Calculated properties

We ran r2SCAN+SOC on Ge substituting for In (11-fold site) in Au7In6Sn2 (space group R3) (1 in 12) (remark: doubtful: it includes the strain energy of another functional's geometry) and found that its substitutional energy is 0.53 eV.
When a sheet of orthorhombic Mg3Sn5O8 (space group Cmm2) (1-layer slab) is calculated with HLE17, the average electron effective mass is 0.71 m_0.
When substitutional Cd on the Mg site (Cd_{Mg}) in trigonal SrMgAl4 (space group P-3m1) (on 1 of 9 sublattice sites) is calculated with PET-OMat-S (machine-learned potential), the substitutional energy is 0.43 eV.
We ran HSE06 on monoclinic CsLiTeBr4Cl2 (space group C2) and found that its formation enthalpy is -1.14 eV atom⁻¹.
When the (001) surface of Ta2W3 (space group P4/mmm) (8.0 Å film) is calculated with PBEsol, the WF is 4.22 eV.
When a neutral H interstitial in Ca3N (space group P63/mcm) (24-atom cell, Ca-rich) is calculated with PET-MAD-S 1.6 (machine-learned potential), the defect formation energy is -0.65 eV.
We ran PET-OMAD-S (machine-learned potential) on monoclinic AlInB4SbAs5 (space group Cm) and found that its Voigt–Reuss–Hill shear modulus is 54.55 GPa, its polycrystalline Young's modulus (Hill) is 136.5 GPa, its ω_max(Γ) of the simulation cell is 643.6 cm⁻¹, its Poisson's ratio (Voigt–Reuss–Hill average) is 0.252, its empirically estimated Vickers hardness is 8.238 GPa and its polycrystalline longitudinal sound velocity is 5.548 km/s.
When tetragonal Sr2Ti2AsSbOF2(100) (space group I4mm) (4.0 Å thin film) is calculated with HSE06, the calculated minimum direct band gap is 0.518 eV.
When the (10-10) surface of Mg3CuAl3Ge2 (space group P-62m) (5.8 Å film) is calculated with r2SCAN, the electronic DOS in a window of about ±0.2 eV centered on the Fermi energy is 0.548 states/eV per atom.
We ran HSE06 on cubic K2NbSnO6 (space group Fm-3m) and found that its electronic DOS in a window of about ±0.4 eV centered on the Fermi energy is 0.405 states/eV per atom.
We ran r2SCAN+D3(BJ)-ATM on the (10-11) surface of V4C3 (space group R-3m) (10.0 Å film) and found that its calculated band gap E_g is 0.00 eV.
We ran PBEsol on trigonal InMnGaF6(11-20) (space group P312) (10.9 Å thin film) and found that its conduction band minimum below the vacuum level is 3.17 eV.
When substitutional Al on the Ga site (Al_{Ga}) in trigonal GaGeO3 (space group P-31m) (on 1 of 6 sublattice sites) is calculated with r2SCAN, the cell parameter a is 4.944 angstrom, the lattice constant c is 5.840 angstrom, the average distance from the dopant site to its 6 nearest neighbors is 1.908 angstrom and the relative change in mean atomic volume is -1.156 %.
When hexagonal Y3PtAu2In3(10-10) (space group P-62m) (6.6 Å thin film) is calculated with r2SCAN, the average nearest-neighbor distance ⟨d_NN⟩ is 2.856 angstrom, the separation of the film's two opposite outermost atomic planes is 5.006 angstrom and the shortest interatomic contact is 2.737 angstrom.
When substitutional Hf on the Co site (Hf_{Co}) in tetragonal CoSn2 (space group I4/mcm) (on 1 of 8 sublattice sites) is calculated with HSE12, the electronic DOS in a window of about ±0.4 eV centered on the Fermi energy is 0.328 states/eV per atom.
We ran r2SCAN on rhombohedral Sc3O(10-10) (space group R-3c) (4.8 Å thin film) and found that its surface energy is 1.31 J/m^2.
We ran optPBE-vdW on orthorhombic HgZn4STe4 (space group F222) and found that its median optical excitation energy is 3.482 eV.
We ran PBEsol on monoclinic Y2C3N6 (space group C2/m) and found that its mean electronic dielectric constant ε_∞ is 4.645 and its directionally averaged long-wavelength refractive index is 2.155.
When the (110) surface of V5Se4 (space group I4/m) (19.5 Å film) is calculated with r2SCAN, the electronic DOS in a window of about ±0.2 eV centered on the Fermi energy is 0.726 states/eV per atom.
When a neutral Se monovacancy (V_{Se}) in hexagonal W3MoS6Se2 (space group P-6m2) (36-atom simulation cell) is calculated with r2SCAN+rVV10, the mean radial displacement of the defect's first coordination shell (positive outward) is -0.070 angstrom and the maximum atomic displacement in the host lattice is 0.076 angstrom.
When orthorhombic FeSb2(001) (space group Pnnm) (7.8 Å thin film) is calculated with LDA (remark: doubtful), the surface energy is 1.37 J/m^2.
When a neutral interstitial O atom (O_{i}) in tetragonal TaNb2Rh3 (space group P4/mmm) (24-atom simulation cell) is calculated with PBEsol, the electronic DOS in a window of about ±0.4 eV centered on the Fermi energy is 0.723 states/eV per atom.
We ran r2SCAN on orthorhombic Sc2ZrN3(001) (space group Immm) (4.8 Å thin film) and found that its surface energy is 2.97 J/m^2.
When Zr2RuPd (space group P4/mmm) is calculated with HISS, the electronic DOS in a window of about ±0.4 eV centered on the Fermi energy is 0.619 states/eV per atom.
We ran r2SCAN+rVV10 on substitutional Bi on the Mn site (Bi_{Mn}) in orthorhombic Li2MnSiO4 (space group Pmn21) (on 1 of 4 sublattice sites) and found that its calculated largest E_g near the Fermi energy is 1.474 eV and its calculated energy separation between the highest filled and lowest empty states is 1.193 eV.
We ran r2SCAN+rVV10 on orthorhombic Hf6MnZn5 (space group Immm) and found that its formation enthalpy is -0.22 eV atom⁻¹.
When monoclinic Y5S6(010) (space group C2/m) (5.8 Å thin film) is calculated with r2SCAN+SOC, the WF is 2.77 eV.
We ran r2SCAN+rVV10 on monoclinic Ge2SbTe3 (space group P21/m) and found that its formation enthalpy is 0.01 eV atom⁻¹.
When tetragonal LiGaO2(110) (space group I-42d) (6.3 Å thin film) is calculated with HISS, the calculated minimum direct band gap is 5.320 eV. Experimentally, bulk LiGaO2 (Pna21) has a band gap of 5.6 eV (powder, optical band gap).
We ran r2SCAN+SOC on a neutral Pd monovacancy (V_{Pd}) (8-fold site) in tetragonal Sc5RhPd4 (space group P4/mmm) (relative to the pure elements, supercell of 40 atoms) (remark: doubtful: it includes the strain energy of another functional's geometry) and found that its defect formation energy is 2.24 eV.
We ran PBEsol on orthorhombic CuZn2Al(100) (space group Pmmn) (6.4 Å thin film) and found that its electronic DOS in a window of about ±0.2 eV centered on the Fermi energy is 0.329 states/eV per atom.
We ran r2SCAN on a neutral Co-on-Al antisite (site 1 of 5) in Mo2CoAl9 (space group P1) (36-atom cell) and found that its electronic DOS in a window of about ±0.4 eV centered on the Fermi energy is 0.424 states/eV per atom, its spin polarization around the Fermi energy is -4.10 %, its net magnetic moment of the simulation cell (spin only) is 8.24 Bohr magnetons and its largest local magnetic moment (spin contribution) is 1.639 Bohr magnetons.